Simulation summary

vdW-DF2 gives romarchite (OSn) a formation energy of -1.48 eV/atom. When OSn (P4/nmm) is measured, the formation enthalpy is -285.8 kJ/mol (298 K, Barin thermochemical tables). PBE predicts that A15 Cr3Ga [Pm-3n] has a formation energy of -0.04 eV/atom. Experiment gives it a formation enthalpy of -47.2 kJ/mol (powder, 298 K, direct synthesis calorimetry).